Computed values

Tm2Rh3In [P-3m1] was studied in r2SCAN, where its V/N equals 17.9 Å^3/atom. Rb2PtTe2 [Immm] was studied in r2SCAN+rVV10, where its heat of formation equals -0.94 eV per atom. Mg3WN4 [Pmn21] was studied in AFQMC on cohesion (with the RPA's size correction), where its auxiliary-field QMC cohesive energy E_coh equals 5.144 eV per atom and its correlation fraction of the cohesive energy (E_coh^corr/E_coh) equals 47 %. Within r2SCAN, CaFe5As3 [P21/m] is found to have a V/N of 15.2 Å^3/atom. Measurements on it find a volume of 14.78 Å³/atom (293 K, diffraction). The (100) face of Ga2Si2O7 [P21/c] was studied in r2SCAN, where its surface energy equals 0.76 J m-2. Within r2SCAN, the (150) face of CaAu [Cmcm] is found to have a surface energy of 0.75 J m-2. Within the RPA on formation and cohesion (on r2SCAN's orbitals), Sr2(CN2)Cl2 [C2/m] is found to have an atomisation energy per atom within the random phase approximation (RPA) of 4.91 eV per atom and an energy of formation from the elements within the RPA of -1.76 eV per atom. Y4Al2O9 [P21/c] (compare: mixture) was studied in LDA, where its V_0 (LDA) equals 13.06 Å^3/atom and its E_form calculated within the LDA equals -3.746 eV per atom. Measurements on it find a volume of 13.60 Å³/atom (293 K, diffraction).